Simulation summary

With HSE06, we obtain for Pt on the Bi site in bismuth orthosilicate (I-43d) (substitution level 1/8) a computed largest eigenvalue gap in the neighborhood of the Fermi level of 2.897 eV, a computed ε(lowest unoccupied) − ε(highest occupied) of 2.897 eV, a total spin magnetic moment of the cell of 1 μ_B and a largest on-site spin moment of 0.533 μ_B. Experimentally, undoped Bi4Si3O12 (I-43d) has an optical gap of 4.35 eV (single crystal, transmission cut-off wavelength). With TASK, we obtain for Hf3La2O9 (I23) a computed largest eigenvalue gap in the neighborhood of the Fermi level of 4.585 eV and a computed ε(lowest unoccupied) − ε(highest occupied) of 4.585 eV.